With optB88-vdW, we obtain for cubic Li1 Nb1 O6 Sr1 Zr1 (space group #216) (remark: without LO-TO splitting) a top optical phonon of 889 cm⁻¹.
Calculations on trigonal Nb2 S8 Sn1 Zr1 (space group #156) with DFT-LDA (remark: doubtful: it includes the strain energy of another functional's geometry) yield an energy of formation of -1.21 eV per atom.
With PET-MAD-S 1.6 (machine-learned potential), we obtain for FeB-type YPt (space group Pnma) (+2.4% uniaxial strain along [001]) a volume of 22.2 Å³ per atom.
Calculations on rhombohedral dimolybdenum nitride (space group #166) with TPSS (remark: doubtful: it includes the strain energy of another functional's geometry) yield an energy of formation of -0.26 eV per atom. Experiment gives Mo2N (phase not stated) a formation enthalpy of -19.5 kcal/mol (298.15 K, combustion calorimetry).
With WC, we obtain for bcc elemental tin (under 0.5 GPa pressure) a density of states at the Fermi level of 0.584 states/eV per atom, a mean Fermi velocity of 15.04 10⁵ m/s, an elastic constant C11 of 49.85 GPa, an elastic constant C12 of 62.31 GPa and an elastic constant C44 of 21.52 GPa.
With DFT (PBE), we obtain for hexagonal Hf1 Mn6 Sn6 (space group #191) ((10-11)-layered antiferromagnetic order) a volume of 17.8 Å³ per atom.
With r2SCAN+D3(BJ), we obtain for ZnSiN2 (space group P-6m2) a density of states within about 0.2 eV of the Fermi level of 0.256 states/eV per atom and a mean Fermi velocity of 5.124 10⁵ m/s.
With PET-OMat-S (machine-learned potential), we obtain for trigonal Al2 Ga1 N4 Y1 (space group #156) a volume of 12.7 Å³ per atom.
With DFT (PBE), we obtain for trigonal Cu2 In1 O4 Sc1 (space group #164) (-2% biaxial strain parallel to (0001)) (remark: doubtful) a hole mass (harmonic mean over directions) of 1.348 m_e.
Calculations on trigonal ordered Cd0.5Hg0.5S0.75Te0.25 (space group #156) with DFT (PBEsol) yield an energy of formation of -0.35 eV per atom.
Calculations on tetragonal Ge3 Pb1 (space group #115) with DFT (PBE) (remark: without LO-TO splitting) yield a top optical phonon of 225 cm⁻¹.
Calculations on monoclinic ordered Cd0.25Mg0.75O (space group #6) with DFT (PBEsol) yield a mean distance from the Mg site to its 4 nearest neighbours of 1.991 Å.
Calculations on TaMoS2Te2 (space group P3m1) (at 3 GPa) with rev-vdW-DF2 yield a density of states within about 0.2 eV of the Fermi level of 0.628 states/eV per atom.
With DFT (PBEsol), we obtain for wurtzite zinc monosulfide (space group #186) (under uniaxial strain of -3.6% in the [11-20] direction, other dimensions fixed) a mean electron mass of 0.18 electron masses. In experiments on unstrained ZnS (P63mc), the electron mass is 0.28 m_e (experimental value quoted from Madelung's 1992 compilation).
Calculations on K3ClBr2 (space group P3m1) (P3m1 order with 31% unlike pairs) with PBE+D3(BJ) (remark: doubtful: it includes the strain energy of another functional's geometry) yield an energy of formation of -1.99 eV per atom.
With r2SCAN meta-GGA, we obtain for tetragonal Co5 Fe4 Ni1 (space group #123) (-1.5% uniaxial deformation along [100]) a net moment of 2.12 μB per atom.
With r2SCAN meta-GGA, we obtain for trigonal C1 Ge1 O8 Si2 (space group #143) a hole mass (harmonic mean over directions) of 1.991 m_e.
Calculations on L10 CoNi (space group P4/mmm) with PET-OMat-S (machine-learned potential) yield an energy relative to the P2/m structure of 2.87 meV/atom.
With DFT (PBEsol), we obtain for tetragonal ordered In1.5Ga0.5NAs (space group #115) a density of states within about 0.4 eV of the Fermi level of 0.177 states/eV per atom, a shear modulus (Hill average) of 24.81 GPa, a Young's modulus (Hill average) of 68.00 GPa, an elastic constant C11 of 109.8 GPa, an elastic constant C12 of 80.64 GPa and an elastic constant C13 of 73.03 GPa.
Calculations on orthorhombic Ga4 Ta3 Zr3 (space group #38) with PET-OMat-S (machine-learned potential) yield a volume of 18.3 Å³ per atom.
Calculations on hexagonal In2 La2 Li1 Zn1 (space group #187) with DFT (PBE) yield a volume of 26.4 Å³ per atom.
Calculations on BiRuO3 (space group R3c) (+2% biaxial strain in the (0001) plane) with DFT (PBEsol) yield a lattice constant a of 5.850 Å, a lattice constant c of 12.16 Å, a density of 9.898 g/cm³, a mean distance to the nearest neighbour of 2.120 Å, a shortest distance from Bi to its first shell of neighbours of 2.391 Å and a longest distance from Bi to its first shell of neighbours of 2.449 Å.
Calculations on orthorhombic Al1 Hf2 Li1 O6 (space group #25) with SevenNet-l3i5 (machine-learned potential) yield a volume of 12.9 Å³ per atom.
Calculations on SrCaIr3O8 (space group R3m) with r2SCAN meta-GGA (remark: doubtful: it includes the strain energy of another functional's geometry) yield an energy of formation of -1.60 eV per atom.
Calculations on orthorhombic Cd1 Na1 Sb1 (space group #62) with DFT (PBEsol) yield a lattice constant a of 7.928 Å, a lattice constant b of 4.735 Å, a lattice constant c of 8.422 Å, a density of 5.403 g/cm³, a mean distance to the nearest neighbour of 2.975 Å and a shortest distance from Cd to its first shell of neighbours of 2.861 Å.
Calculations on SiGe (space group P-6m2) (+2% uniaxial strain along [11-20]) with PET-OMat-S (machine-learned potential) yield an energy relative to the unstrained cell of 3.304 meV/atom and a uniaxial stress, positive in tension of 2.450 GPa.
With DFT-LDA, we obtain for rhombohedral Bi1 S1 Sb1 Te2 (space group #160) (remark: doubtful: the gap is so narrow that the bands may be inverted) a hole mass (harmonic mean over directions) of 0.068 m_e.
With DFT (PBE), we obtain for Li2CoTiO4 (space group P-1) a largest spin moment on one atom of 2.415 μB and an energy relative to the C2/m order of 7.531 meV/atom.
Calculations on orthorhombic Mo1 Nb1 Se8 W2 (space group #44) (+2.25% equibiaxial strain in (010), other strain components zero) with GFN1-xTB (tight binding) yield a density of states within about 0.4 eV of the Fermi level of 0.322 states/eV per atom, an energy relative to the unstrained cell of 10.04 meV/atom and a mean in-plane stress, positive in tension of 3.562 GPa.
With PBE+D3(BJ), we obtain for trigonal elemental selenium (space group #152) (-1.6% biaxial strain parallel to (0001)) a strain normal to the (0001) plane of 0.904 %.
Calculations on cubic Mo1 Ni1 O6 Pb2 (space group #225) with LDA+U yield a net moment of 0.20 μB per atom.
Calculations on tetragonal Ag1 Cs1 O1 (space group #139) (initial symmetry I4/m) with LAK (remark: doubtful: it includes the strain energy of another functional's geometry) yield an energy relative to the I4/mmm structure of 0.03 meV/atom.